Computed values

orthorhombic FeNiB2 in Amm2; BLYP; magnetization M: 0.21 μ_B/atom
monoclinic HfNbZrTiO8 in Pm; GGA-PBEsol; magnetization M: 0.08 μ_B/atom
GdPt3, (111) film, about 9 Å thick, with Sc for the outermost Gd; r²SCAN; magnetization M: 0.88 μ_B/atom
Co, (001) film, about 12 Å thick, with Fe for the outermost Co; PW91; magnetization M: 1.94 μ_B/atom
cubic ZnMn2Se4 in Fd-3m; vdW-DF; magnetization M: 1.12 μ_B/atom
orthorhombic NaCoF4 in Cmmm, (010) surface, 7.1 Å thick; PBEsol+U; magnetization M: 0.67 μ_B/atom
orthorhombic FePtNi2 in Pmmm; LDA; magnetization M: 1.02 μ_B/atom
monoclinic Mn2Fe2Co in C2/m; WC; magnetization M: 1.66 μ_B/atom
tetragonal rutile vanadium(IV) oxide, (001) surface, 4.3 Å thick; PBE+U; magnetization M: 0.33 μ_B/atom
TiAu2, slab cut parallel to the (001) plane, film thickness ~13 Å; WC (remark: doubtful: the cells may be in different spin or electronic states, so their differences needn't come from the stated change); magnetization M: 0.01 μ_B/atom
CdCuF4 in I4/mcm; HSE; magnetization M: 0.17 μ_B/atom
Fe2AsPTe6, free-standing 2D crystal; GGA-PBE; magnetization M: 0.01 μ_B/atom
tetragonal CoPtPdNi in P4mm, (110) surface, 3.8 Å thick; GGA-PBE; magnetization M: 0.90 μ_B/atom
Cr3Te4 in C2/m, (001) surface, 18.4 Å film; GGA-PBE; magnetization M: 1.43 μ_B/atom
CaCo2As2 in I4/mmm, (101) surface, 3.7 Å film; GGA-PBE; magnetization M: 0.00 μ_B/atom
monoclinic Cr5Te8 in C2/m; r²SCAN; magnetization M: 1.12 μ_B/atom; vs expt.: CrTe1.6 (alloy, C2/m): saturation moment per atom = 0.9231 μB (saturation magnetization)
L10 FeNi; GGA-PBE; magnetization M: 1.66 μ_B/atom; vs expt.: Fe0.5Ni0.5 (alloy, Fm-3m): saturation moment per atom = 1.65 μB (magnetisation)
Fe2PtNi in Pmmm, (110) surface, 8.6 Å film; WC; magnetization M: 1.72 μ_B/atom
MnAs in Pnma, (100) surface, 10.8 Å film; GGA-PBEsol; magnetization M: 1.23 μ_B/atom
Mn3Sn in P63/mmc; GGA-PBEsol; magnetization M: 1.24 μ_B/atom
monoclinic Co3Pd4 in C2/m, (100) surface, 15.7 Å thick; GGA-PBEsol; magnetization M: 1.01 μ_B/atom
monoclinic HfTaTi2O8 in C2/m; r²SCAN; magnetization M: 0.08 μ_B/atom
alpha-titanium(III) bromide; r²SCAN; magnetization M: 0.25 μ_B/atom
VCr3O4Br4, free-standing 2D crystal; PBE+rVV10L+U (remark: doubtful); magnetization M: 0.92 μ_B/atom